When AlCuO2 (P63/mmc) at ambient pressure is measured, a = 2.863, c = 11.314 Å. When AlCuO2 (rhombohedral, R-3m) at ambient pressure is measured, the density is 5.104 g/cm³ (X-ray). When 2H-AlCuO2 (space group P63/mmc, No. 194) (pressure: 12 GPa) is calculated with r2SCAN, the lattice constant a is 2.775 Å, the lattice constant c is 11.20 Å, the density is 5.447 g/cm³, the mean distance to the nearest neighbour is 1.846 Å, the shortest distance from Al to its first shell of neighbours is 1.869 Å and the longest distance from Al to its first shell of neighbours is 1.869 Å.

When SnCuNiMg (space group F-43m, No. 216) is calculated with rev-vdW-DF2, the lowest optical phonon at the zone centre (negative if imaginary) is 102.2 cm⁻¹.

When GdTeCl (space group P4/nmm) is calculated with PBEsol, the bulk modulus is 66 GPa.

When TaLi3S4 (space group P-43m, No. 215) is calculated with PET-MAD-S 1.6 (machine-learned potential), the shear modulus (Hill average) is 2.88 GPa, the Young's modulus (Hill average) is 7.98 GPa, the elastic constant C11 is 27.33 GPa, the elastic constant C12 is 3.97 GPa, the elastic constant C44 is 0.49 GPa and the Poisson's ratio (Hill average) is 0.387.

We ran PBEsol on NaAsSe2 (space group R-3m, No. 166) and found that its electron effective mass is 0.14 m_e.

We ran HSE06 on BaB2HfO6 (space group R-3, No. 148) (ε_[11-20] = +1%, uniaxial) and found that its calculated smallest direct gap is 6.611 eV, its energy relative to the unstrained cell is 0.718 meV/atom and its uniaxial stress, positive in tension is 1.797 GPa.

When Al2GaNP2 (space group Cm, No. 8) is calculated with r2SCAN, the calculated band gap is 0.81 eV.

When LaSrPSe (space group R3m, No. 160) is calculated with PBEsol, the volume is 28.4 Å³/atom.

We ran r2SCAN+D3(BJ) on Zr3S2Se4 (space group P-3m1, No. 164) and found that its density is 4.909 g/cm³, its mean distance to the nearest neighbour is 2.647 Å, its lattice constant a is 3.747 Å, its lattice constant c is 18.19 Å and its mean distance from the Zr site to its 6 nearest neighbours is 2.647 Å.

When La2InTe (space group P4/mmm) is calculated with r2SCAN, the formation energy is -1.17 eV/atom.

When SeS (space group P1, No. 1) (+3% biaxial strain in (010), no Poisson relaxation) is calculated with HSEsol, the calculated band gap is 2.39 eV.

We ran HISS on NaIBr2 (space group P63/mmc) and found that its electron effective mass is 0.43 m_e.

We ran PET-OMat-S (machine-learned potential) on MoRuP (space group P-62m) and found that its volume is 13.7 Å³/atom.

When K4Na2PBi (space group P-6m2, No. 187) is calculated with HSE06 (remark: without LO-TO splitting), the highest zone-center phonon is 172 cm-1.

We ran r2SCAN on BaCuZnAl (space group R3m) and found that its formation energy is -0.25 eV/atom.

We ran SOGGA11 on SnNbTi2 (space group P4/mmm, No. 123) and found that its formation energy is -0.34 eV/atom.

We ran SCAN on In4PN2Sb (space group Pm) and found that its density of states within about 0.4 eV of the Fermi level is 0.153 states/eV per atom.

When CdAg2SiSe4 (space group I-42m, No. 121) (ε_[001] = -1%, uniaxial) is calculated with B3LYP+SOC, the lowest optical phonon at the zone centre (negative if imaginary) is 36.87 cm⁻¹.

We ran r2SCAN on Sr2Se3 (space group I41md, No. 109) and found that its calculated band gap is 0.68 eV.

We ran LDA on ordered Cs0.5Na0.5MgAs0.75P0.25 (space group I4mm, No. 107) and found that its formation energy is -0.70 eV/atom.

We ran HISS on Zr2TaNbGe2 (space group Immm) (+3% biaxial strain in the (001) plane) and found that its density of states within about 0.2 eV of the Fermi level is 0.349 states/eV per atom, its energy relative to the unstrained cell is 33.62 meV/atom and its mean in-plane stress, positive in tension is 9.197 GPa.

We ran LDA on ordered Ge1.5Si1.5C (space group Pmm2, No. 25) and found that its volume is 15.5 Å³/atom.

When ordered Hg0.25Mg0.75Te (space group Amm2, No. 38) (ε_[001] = +2%, uniaxial) is calculated with r2SCAN+D4, the calculated band gap is 1.29 eV.

We ran SCAN+rVV10 on Hf3ZrCN3 (space group Pmmm) (remark: doubtful: it includes the strain energy of another functional's geometry) and found that its formation energy is -1.85 eV/atom.